Simulation summary

Crystal  Symmetry  Functional  Bulk modulus [GPa]  experiment
Na4B2O5  C2/c  r2SCAN meta-GGA  58  -
orthorhombic Al2Mn3CrB4  Pmm2, orthorhombic  r2SCAN meta-GGA  163  -
zinc-blende BP  F-43m  r2SCAN meta-GGA  169  bulk modulus 173 GPa (zinc blende, elastic measurements)
monoclinic IrCd3O6  P21/c, monoclinic  r2SCAN meta-GGA  148  -
tetragonal W2V3C3  I4/mmm, tetragonal  DFT (PBEsol)  306  -
tetragonal Co2YLuC2  P42/mcm, tetragonal  r2SCAN meta-GGA  140  -
Ti6Cr6Ge3SiSb2  P-6  DFT (PBEsol)  159  -
rhombohedral AgAc2LiAs2Te  R3m, rhombohedral  r2SCAN+rVV10  54  -
α-copper(II) orthoarsenate  P21/c, monoclinic  r2SCAN+U  100  -
orthorhombic Co2Sr3O6  Cmce, orthorhombic  r2SCAN+U  110  -
SiOF2  Ama2  r2SCAN meta-GGA  21  -
monoclinic NiCaO2  C2/c, monoclinic  r2SCAN+U  150  -
triclinic K2HgTe2O6  P-1, triclinic  r2SCAN meta-GGA  35  -
tetragonal WV8Ge  I41/a, tetragonal  r2SCAN meta-GGA  204  -
orthorhombic Ir2FeMn3  Amm2, orthorhombic  r2SCAN meta-GGA  169  -
monoclinic PO2  Cm, monoclinic  r2SCAN+rVV10  50  -
La4SbO4I  C2/m  r2SCAN meta-GGA  66  -
orthorhombic Ba4As2Te  Pnma, orthorhombic  r2SCAN+rVV10  28  -
cubic WCu3O6  Pa-3, cubic  r2SCAN+U  131  -
monoclinic TiFe2CdAg4O8  C2/m, monoclinic  r2SCAN meta-GGA  137  -
orthorhombic Ta4TiB6  Cmmm, orthorhombic  r2SCAN meta-GGA  292  -
cubic NbCu3O6  Ia-3, cubic  r2SCAN meta-GGA  180  -
rhombohedral Al2KSb2O6F  R32, rhombohedral  r2SCAN meta-GGA  31  -
rhombohedral Rh2Os2Cr  R-3m, rhombohedral  r2SCAN meta-GGA  277  -
rhombohedral manganese disulphide  R-3m, rhombohedral  r2SCAN+rVV10  38  MnS2 (hauerite, Pa-3): bulk modulus 76 GPa (powder, isothermal, static compression)
RbTlFeCrVO5(PO4)  Pnma  r2SCAN+U  45  -
monoclinic VFeO3  C2/m, monoclinic  r2SCAN meta-GGA  185  -
Mg2Hf2VN5  C2/m  r2SCAN meta-GGA  210  -
orthorhombic ordered Sn0.5Ge0.5  Pnnm, orthorhombic  r2SCAN meta-GGA  54  -
monoclinic Mn3Li8Ge4O15  Cm, monoclinic  r2SCAN+U  77  -
monoclinic NiBi12O20  C2, monoclinic  r2SCAN+U  51  -
rhombohedral Cu12GeV4S16  R3m, rhombohedral  r2SCAN meta-GGA  47  -